C4H6BCrF5N2 (C2/c): calculated and measured properties

Volume
- calculated, r²SCAN+rVV10: 10.72 Å³/atom
- experiment: 12.16 Å³/atom (300 K, diffraction)